Calculated properties

Calculations on orthorhombic NiGe in Pnma (-2% uniaxial strain along [001]) with r2SCAN yield a volume per atom of 13.2 Å^3/atom. Measurements on unstrained NiGe (Pnma) find a volume of 13.40 Å³/atom (diffraction). Calculations on LaCu2B2C in I4/mmm with r2SCAN yield a density ρ of 6.600 g/cc, an average nearest-neighbor distance of 1.919 Å, a lattice parameter a of 3.739 Å, a c of 10.79 Å and an average Cu-site bond length (4 nearest neighbors) of 2.240 Å. With r2SCAN+D3(BJ), we obtain for Ta2MoVS8 in Pmm2 a volume per atom of 18.7 Å^3/atom. Calculations on zinc-blende AlP in F-43m (+3.6% uniaxial strain along [111], other dimensions held) with r2SCAN+D3(BJ)-ATM yield a calculated electronic band gap of 1.84 eV. As measured, unstrained AlP (F-43m) has a band gap of 2.45 eV (300 K, indirect). With r2SCAN, we obtain for RbK2ReO4 in I-4 a lattice parameter a of 6.284 Å, a c of 7.837 Å, a density ρ of 4.441 g/cc, an average nearest-neighbor distance of 2.163 Å, a shortest K–X distance (X in the first shell) of 2.678 Å and a longest K–neighbour distance in the first coordination sphere of 2.702 Å. With PET-OMat-S (machine-learned potential), we obtain for InAl3P3As in P3m1 a formation enthalpy of -0.47 eV/atom. Calculations on GeBiO2I in I4mm with AM05 yield an electron band mass of 0.29 mₑ. With r2SCAN, we obtain for Cs2KRbAg2P2 in Pm a mean electronic dielectric constant ε_∞ of 5.925 and a directionally averaged long-wavelength refractive index of 2.434.